DFT (r2SCAN) predicts that Ag<sub>3</sub>InHfO<sub>5</sub> in P31m has a net spin moment of 0.00 μ_B/atom.
DFT (r2SCAN) gives ZrMo<sub>2</sub>O<sub>5</sub> in P-1 a volume per atom of 11.9 Å³/atom.
r2SCAN+rVV10 gives Au<sub>2</sub>WTe<sub>4</sub> in I-42m a volume per atom of 30.1 Å³/atom.
optB86b-vdW gives W<sub>4</sub>Sb<sub>2</sub>Se<sub>11</sub> in P1 a ΔH<sub>f</sub> of -0.41 eV/atom.
DFT (r2SCAN) gives HfTaN<sub>3</sub>(101) surface in Pnma an ionization potential of 6.05 eV.
r2SCAN+U gives PtTiF4 in P4/nmm (remark: the magnetic order is undecided) a net spin moment of 0.12 μ_B/atom.
DFT (r2SCAN) predicts that Mg<sub>2</sub>ZrAu in Ama2 has a ΔH<sub>f</sub> of -0.21 eV/atom.
hybrid DFT (HSE06) predicts that SiP<sub>2</sub>O<sub>7</sub> in P6<sub>3</sub>/m has a net spin moment of 0.00 μ_B/atom.
DFT (r2SCAN) gives Cu<sub>2</sub>SiO<sub>5</sub> in P-1 (remark: the magnetic order is undecided) a largest site-resolved magnetic moment of 0.57 μB, a magnetisation μ<sub>0M</sub> of 0.00 T, a magnitude of the spin polarisation P at the Fermi energy of 46 % and an energy by which FM order is favored over the best competing order of 0.0 meV per magnetic atom.
DFT (r2SCAN) predicts that Si<sub>6</sub>B<sub>7</sub>P<sub>7</sub>H<sub>36</sub> in P2 has a volumetric mass density of 0.61 g/cm3, an energy above the convex hull of competing phases of 35 meV/atom and an E<sub>coh</sub> per atom of 3.30 eV/atom.
DFT (r2SCAN) gives CsCl-type FeRh a largest site-resolved magnetic moment of 3.43 μB, a magnetisation μ<sub>0M</sub> of 1.92 T, a magnitude of the spin polarisation P at the Fermi energy of 82 % and an energy by which FM order is favored over the best competing order of 56 meV per magnetic atom. In the lab, it shows an ordered moment of 3 μB (CsCl structure, for Fe, neutron scattering) and a saturation moment per atom of 1.85 μB (CsCl-type, polycrystal, 52.0 at.% Rh; high-temperature ferromagnetic phase, extrapolated to 0 K, magnetization).
r2SCAN+rVV10 gives Ag2AlIO6 in Fm-3m a ΔH<sub>f</sub> of -0.91 eV/atom.
DFT (r2SCAN) gives Sc11ZrCo7B16 in P6/mmm a K<sub>0</sub> of 165 GPa.
r2SCAN+DMFT at 600 K, paramagnetic gives NiTaN<sub>2</sub> in R-3m (double counting: following, bands: r2scan, kelvin: 600) a maximum persistent local moment μ<sub>loc</sub> (one Cartesian component, paramagnetic DMFT) of 1.00 μB and a largest DMFT instantaneous on-site magnetic moment (z component) of 1.15 μB.
r2SCAN+rVV10 predicts that DyAl<sub>2</sub>PBr<sub>6</sub> in Cm has a volumetric mass density of 4.30 g/cm3 and an energy above the convex hull of competing phases of 44 meV/atom.
DFT (r2SCAN) gives Sc<sub>6</sub>Ni<sub>8</sub>Rh<sub>8</sub>Si<sub>7</sub> in Fm-3m a ΔH<sub>f</sub> of -0.90 eV/atom.